rhombohedral Zn3Al2S5Se [R3, no. 146], -1% biaxial strain in the (0001) plane
functional: PBEsol
computed minimum direct band gap: 2.441 eV

orthorhombic MgMn2O3 [Immm, no. 71]
functional: r2SCAN
remark: not the ground state
maximum zone-centre phonon frequency ω_max of the modelled cell: 580.9 cm-1
maximum local spin moment: 4.393 μB

tetragonal LaNbO4 [P4/nbm, no. 125]
functional: PBEsol
computed energy gap: 3.70 eV
lab value: LaNbO4 (monoclinic fergusonite, C2/c): band gap = 4.35 eV (powder, UV-vis diffuse reflectance)

AgGaO2 [I-42d], -1.2% uniaxial strain along [110]
functional: PBEsol
mean density of states in a window of roughly ±0.2 eV centred on E_F: 0.265 states/eV per atom
strain-induced change in total energy: 0.475 meV/atom
uniaxial stress (+ tensile, − compressive): -0.946 GPa

orthorhombic MgSiPAs [I212121, no. 24]
functional: LDA+SOC
remark: doubtful: it includes the strain energy of another functional's geometry
formation energy per atom: -0.36 eV per atom

tetragonal K2Ca2BiAs [P4mm, no. 99], -0.75% biaxial strain in the (001) plane
functional: DD-r²SCANH
computed energy gap: 2.20 eV

CaC2-II [C2/c, no. 15]
functional: HSE06
average of the 8 shortest interatomic distances from the Ca site: 2.715 angstrom

hexagonal K3AgTe [P63/m, no. 176]
functional: revTPSS
remark: doubtful: it includes the strain energy of another functional's geometry
formation energy per atom: -0.51 eV per atom

Ba2SrTe3 [P-3m1]
functional: r2SCAN
lowest ω_opt(Γ) (< 0 if imaginary): 55.71 cm-1
orientation-averaged phonon thermal conductivity at 300 K: 5.551 W/(m K)
in-plane (⊥ c) lattice thermal conductivity at 300 K: 5.500 W/(m K)
κ_L,c(300 K): 5.654 W/(m K)
mean κ_lat of the monoisotopic crystal at T = 300 K: 5.707 W/(m K)

hexagonal BaZnGa [P-6m2, no. 187]
functional: PBEsol
remark: without LO-TO splitting
ω_max(Γ): 185 cm-1

tetragonal YNb2Ge2 [I4/mmm, no. 139], on the lattice of YV2Ge2
functional: PBEsol
remark: without LO-TO splitting
ω_max(Γ): 358 cm-1

hexagonal Hf5TiS6 [P-62m, no. 189], -1% biaxial strain in the (0001) plane
functional: HSE06
remark: without LO-TO splitting
ω_max(Γ): 373 cm-1

tetragonal RhCu [P4mm, no. 99]
functional: BLYP
formation energy per atom: 0.05 eV per atom

monoclinic Ba2BiSbO2Te3 [Cm, no. 8]
functional: r2SCAN
remark: doubtful
mean electronic dielectric constant ε_∞: 11.08
static refractive index n(0) averaged over directions: 3.328

orthorhombic ordered AlP0.25As0.75 [Amm2, no. 38]
functional: PBEsol
cell volume per atom: 22.2 Å³/atom

monoclinic Sr2YAgS4 [P2/m, no. 10]
functional: SevenNet-l3i5 (machine-learned potential)
lowest ω_opt(Γ) (< 0 if imaginary): 18.12 cm-1

trigonal ordered Zn0.5Hg0.5S0.25Se0.75 [P3m1, no. 156]
functional: r2SCAN
remark: without LO-TO splitting
ω_max(Γ): 306 cm-1

WC-type NbN, at 5 GPa
functional: TM
mean density of states in a window of roughly ±0.2 eV centred on E_F: 0.103 states/eV per atom

trigonal Au2ZnGa2 [P-3m1, no. 164]
functional: HSE06
mean density of states in a window of roughly ±0.2 eV centred on E_F: 0.139 states/eV per atom
G_VRH: 37.62 GPa
polycrystalline Young's modulus (Hill): 100.2 GPa
C11: 133.9 GPa
C12: 67.26 GPa
C13: 76.56 GPa

CdZn4S3Te2 [R3m], +1.5% biaxial strain in the (11-20) plane, other dimensions held
functional: PBEsol
strain-induced change in total energy: 4.568 meV/atom
mean biaxial stress (tension positive): 1.998 GPa

trigonal HfNb2Si2C5 [P3m1, no. 156]
functional: MS-PBEl
formation energy per atom: 0.00 eV per atom

rhombohedral La2SnSe [R-3m, no. 166]
functional: PET-OMat-S (machine-learned potential)
formation energy per atom: -1.35 eV per atom

Li2GeSe2Te [Imm2], -1.5% biaxial strain in the (001) plane
functional: HISS+SOC
computed minimum direct band gap: 2.343 eV

trigonal HfSn2Te6 [P-3m1, no. 164], +2% biaxial strain in the (0001) plane
functional: optB88-vdW
cell volume per atom: 33.7 Å³/atom

ZrTiCoPd [P4mm]
functional: r2SCAN
unit cell dimension a: 2.968 angstrom
c lattice constant: 7.047 angstrom
volumetric mass density: 8.145 g cm⁻³
average nearest-neighbour interatomic distance: 2.616 angstrom
average distance between Co and its 4 nearest neighbours: 2.465 angstrom

monoclinic In4Al2NSbAs4 [Pm, no. 6], +1.5% uniaxial strain along [100]
functional: vdW-DF3-opt2
computed energy gap: 0.00 eV

InBr2Cl [P1]
functional: r²SCAN+rVV10
formation energy per atom: -1.31 eV per atom

orthorhombic Cu2Au [Cmcm, no. 63]
functional: PBEsol
intrinsic resistivity at 300 K: 3.2 μΩ cm

trigonal Hf2SnS2Se4 [P3m1, no. 156], -1.5% biaxial strain in the (0001) plane
functional: optB88-vdW
strain-induced change in total energy: 5.261 meV/atom
mean biaxial stress (tension positive): -2.300 GPa

tetragonal VAu [P4/nmm, no. 129]
functional: PBEsol
magnetic moment per atom: 0.21 μ_B/atom

VMo3N4 [P-6m2], +1.2% shear strain between [0001] and [1-100]
functional: PET-OMat-S (machine-learned potential)
strain-induced change in total energy: 1.037 meV/atom
shear stress σ_s: 2.808 GPa

rhombohedral Zn2CdTeO6 [R3, no. 146]
functional: HSE06
computed energy gap: 2.87 eV